First-principles data

PBEsol predicts that PbZnSSe (space group P3m1) has a frequency of the lowest Γ-point optical mode (negative values denote imaginary frequencies) of 47.08 cm⁻¹.

LDA+U gives MgMoTeO₆ (space group P312) a volume of 11.5 Å3/atom. In experiments on MgMoTeO6 (P21212), the volume is 13.12 Å³/atom (296 K, diffraction).

DD-RSH-CAM+SOC predicts that CdGe₂I₆ (space group C2/m) has a computed energy gap of 2.95 eV.

SOGGA11 gives PbSnS₂ (space group C2/m) a volume of 24.4 Å3/atom.

PBE0@PBE gives CaO a computed energy gap of 6.36 eV. In experiments on it, the optical gap is 6.9 eV (at an unstated temperature).

PET-OMAD-S (machine-learned potential) gives SrBe₂N₂ (space group I4/mcm) a volume of 11.6 Å3/atom. In experiments on SrBe2N2 (I4/mcm), the volume is 11.93 Å³/atom (diffraction).

r2SCAN gives Sc5Ga3N8 (space group R-3m) (remark: doubtful) a lattice thermal conductivity κL along c at 300 K of 7.315 W/(m·K).

r2SCAN predicts that Pb2HfGeN4 (space group Cm) (on the lattice of Sn2HfGeN4) has a computed energy gap of 1.98 eV.

vdW-DF-C09 predicts that La5PdSn2 (space group I4/mmm) (remark: doubtful: it includes the strain energy of another functional's geometry) has a mixing enthalpy with respect to Pm3̄m Pd₃Sn and Pm3̄m La₃Sn of 16.58 meV/atom.

WC predicts that β-brass (ZnCu) (space group Pm3̄m) has a volume of 12.2 Å3/atom. Measurements on it find a volume of 12.77 Å³/atom (diffraction).

PBEsol gives Pb4Zn2S3Se3 (space group P3m1) (remark: without LO-TO splitting) a top zone-centre optical mode of 292 cm⁻¹.

LDA predicts that Sc₃Ru₂Ir (space group P4/mmm) has a volume of 15.6 Å3/atom.

HSE06+D3 predicts that BrCl (space group Cmcm) (-0.5% biaxial strain in the (100) plane) has a computed min. direct gap of 3.353 eV.

optB88-vdW predicts that ordered Ga₀.₆Al₀.₄P₀.₈As₀.₂ (space group R3m) has a hole conductivity effective mass (directional harmonic mean) of 0.263 m_e.

r2SCAN+rVV10 predicts that La₂PdTe (space group R3̄m) has a density of states within about 0.2 eV of the Fermi energy of 0.591 states/eV per atom and an average Fermi velocity of 2.768 10⁵ m/s.

HSE06 gives Ca₂H₃Br (space group P3̄m1) a computed energy gap of 2.54 eV.

TM predicts that TiCo₄Au (space group F4̄3m) (remark: doubtful) has a density of states within about 0.4 eV of the Fermi energy of 1.133 states/eV per atom, a spin polarization P close to the Fermi level of -59.09 % and a largest on-site spin moment of 1.542 μB.

MS1 predicts that BaIrPdO₆ (space group P312) (-1.6% biaxial strain in the (0001) plane) has a magnetic moment per atom of 0.33 μ_B/atom.

rev-vdW-DF2 gives Mg2Cd2Se3S (space group P1) an electron band mass of 0.14 m_e.

PET-OMat-S (machine-learned potential) gives CoSnO₂ (space group P6₃/mmc) a K0 of 132 GPa.

HSE06 gives BaMgAsBr (space group P4/nmm) a volume of 29.5 Å3/atom.

r2SCAN gives double perovskite La₂FeCoO₆ (space group R3̄) (remark: doubtful) a hole conductivity effective mass (directional harmonic mean) of 3.416 m_e.

PET-MAD-S 1.6 (machine-learned potential) predicts that ordered Cd₀.₅Zn₀.₅Ga₂O₄ (space group R3m) has a K0 of 180 GPa.

PET-MAD-S 1.6 (machine-learned potential) predicts that Ca₃Cu₂ (space group P3̄m1) has a K0 of 35 GPa.